First-principles data

Experimentally, LaGaO3 (orthorhombic perovskite, Pnma) has a band gap of 4.4 eV. cubic perovskite lanthanum gallate was studied in GGA-PBE, where its calculated band gap equals 3.36 eV.

SnHf3O8 [C222, no. 21] was studied in HSE06@PBE, where its calculated band gap equals 5.91 eV.

SnSiO4 [Cmmm] was studied in GW (G0W0 from PBE), where its calculated band gap equals 4.19 eV.

NaBiTe2 [P4/mmm] was studied in LAK (remark: doubtful: it includes the strain energy of another functional's geometry), where its formation energy equals -0.41 eV per atom.

PtSn2S5Se [Cm, no. 8] was studied in SevenNet-0+D3(BJ) (machine-learned potential), where its volume equals 20.8 Å³ per atom.

Within GGA-PBEsol, CoRuMo2 [P4/mmm, no. 123] is found to have a density of states within about 0.2 eV of the Fermi level of 0.931 states/eV per atom, a mean Fermi velocity of 4.617 10⁵ m/s, a shear modulus (Hill average) of 128.5 GPa, a Young's modulus (Hill average) of 336.1 GPa, an elastic constant C11 of 529.5 GPa and an elastic constant C12 of 110.2 GPa.

Within GGA-PBE, Li2PtC2 [P-3m1] (+1% uniaxial strain along [11-20], other dimensions held) is found to have a density of states within about 0.2 eV of the Fermi level of 0.023 states/eV per atom, an energy relative to the unstrained cell of 0.124 meV/atom and a uniaxial stress, positive in tension of 0.513 GPa.

Within GGA-PBE, Li2NaKSe2 [P4mm, no. 99] (-2% equibiaxial strain in (001)) (remark: doubtful) is found to have a longest distance from Na to its first shell of neighbours of 3.927 Å.

In the lab, unstrained TiO2 (rutile, P42/mnm) shows a band gap of 3.0 eV. rutile titania (under +3% shear between [100] and [001]) was studied in GW (G0W0 from PBE), where its calculated band gap equals 3.03 eV.

In experiments on SiC (F-43m), the shear modulus is 168 GPa (β, single crystal, unrelaxed, resolved on {111}<110> slip system, from measured elastic constants), the Young's modulus is 448 GPa (3C), the Poisson's ratio is 0.17 (β) and the Vickers hardness is 2500 kgf/mm², or 24.52 GPa (β, pressureless-sintered dense commercial ceramic). 3C-SiC [F-43m] was studied in GFN1-xTB (tight binding), where its shear modulus (Hill average) equals 137.3 GPa, its Young's modulus (Hill average) equals 336.7 GPa, its energy relative to the P3m1 structure equals -16.79 meV/atom, its Poisson's ratio (Hill average) equals 0.226 and its Vickers hardness (empirical estimate) equals 20.74 GPa.

Within r²SCAN, Ta2NbMoP4 [Pm] (remark: doubtful: it includes the strain energy of another functional's geometry) is found to have a formation energy of -0.84 eV per atom.

Within AM05, zinc tetraphosphide (ZnP4) [P2_1/c, no. 14] (in the unit cell of CdP4) is found to have a calculated smallest direct gap of 0.875 eV.

PdNi7 [Fm-3m, no. 225] was studied in r²SCAN, where its volume equals 11.2 Å³ per atom.

Ni4AlAs3 [P-6m2] was studied in GGA-PBEsol, where its lattice constant a equals 3.607 Å, its lattice constant c equals 9.764 Å, its density equals 7.341 g/cm³ and its mean distance to the nearest neighbour equals 2.389 Å.

Within GGA-PBEsol, Ni3Co3Fe2 [P-4m2, no. 115] (-1.6% equibiaxial strain in (001)) is found to have a magnetic moment of 1.49 μB per atom.

Within LDA (VWN), Al4Ni3Pt [R3, no. 146] is found to have a density of states within about 0.2 eV of the Fermi level of 0.271 states/eV per atom.

Nb6SiC2N3 [Amm2] was studied in GGA-PBE, where its density of states within about 0.4 eV of the Fermi level equals 0.522 states/eV per atom.

Zn2SSe [Cm, no. 8] (+0.5% equibiaxial strain in (100)) was studied in Stillinger-Weber (force field), where its volume equals 21.6 Å³ per atom.

MoVC [P3m1, no. 156] (+1% equibiaxial strain in (11-20)) was studied in SevenNet-l3i5 (machine-learned potential), where its energy relative to the unstrained cell equals 2.446 meV/atom and its mean in-plane stress, positive in tension equals 3.265 GPa.

Within GGA-PBE, InY2 [P6_3/mmc, no. 194] is found to have a density of states within about 0.2 eV of the Fermi level of 1.305 states/eV per atom.

In experiments on Ni2YGe2 (I4/mmm), a = 4.042, c = 9.776 Å (ThCr2Si2 type). Within GGA-PBEsol, Ni2YGe2 [I4/mmm, no. 139] is found to have a density of 7.475 g/cm³, a mean distance to the nearest neighbour of 2.481 Å, a lattice constant a of 4.016 Å, a lattice constant c of 9.686 Å and a mean distance from the Ge site to its 5 nearest neighbours of 2.360 Å.

As measured, AlN (P63mc) has a band gap of 6.3 eV (hexagonal). Within HSE06@PBE, wurtzite aluminum nitride is found to have a calculated band gap of 5.54 eV.

ZnPbSe2 [R-3m, no. 166] (-2.4% equibiaxial strain in (0001)) was studied in SevenNet-l3i5 (machine-learned potential), where its energy relative to the unstrained cell equals 7.677 meV/atom and its mean in-plane stress, positive in tension equals -2.167 GPa.

Within RPBE, CuAl2 [P4/mmm, no. 123] (remark: doubtful) is found to have a mean Fermi velocity of 9.878 10⁵ m/s.

Within MEAM (force field), B2 NiAl [Pm-3m] (-1% biaxial strain in the (001) plane) is found to have a lowest optical phonon at the zone centre (negative if imaginary) of 306.7 cm⁻¹.

MgZn2PAs [P3m1] was studied in GGA-PBEsol, where its formation energy equals -0.34 eV per atom.

ReMoS3Se [P3m1, no. 156] (+1.5% equibiaxial strain in (0001)) was studied in PBE+D3(BJ), where its strain normal to the (0001) plane equals -1.227 %.

When unstrained BaTiO3 (orthorhombic perovskite, Amm2) is measured, the static permittivity is 800 (213 to 268 K, approximate, below 100 MHz). Within GGA-PBEsol, orthorhombic BTO (-1.6% equibiaxial strain in (001)) is found to have a static dielectric constant of 59.9.

When Rh3Ta (Pm-3m) is measured, the volume is 14.38 Å³/atom (diffraction). L12 Rh3Ta was studied in SevenNet-0 (machine-learned potential), where its volume equals 14.9 Å³ per atom.

When unstrained ZrTe (P-6m2) is measured, the volume is 23.68 Å³/atom (diffraction). WC-type zirconium monotelluride (-0.75% equibiaxial strain in (0001)) was studied in GGA-PBE, where its volume equals 23.9 Å³ per atom.

In5AlP6 [Pm] (+1% biaxial strain in the (001) plane) was studied in SevenNet-0 (machine-learned potential), where its energy relative to the unstrained cell equals 1.762 meV/atom and its mean in-plane stress, positive in tension equals 1.099 GPa.

ZrCrAgS4 [P2/m, no. 10] was studied in HSEsol, where its magnetic moment equals 0.43 μB per atom.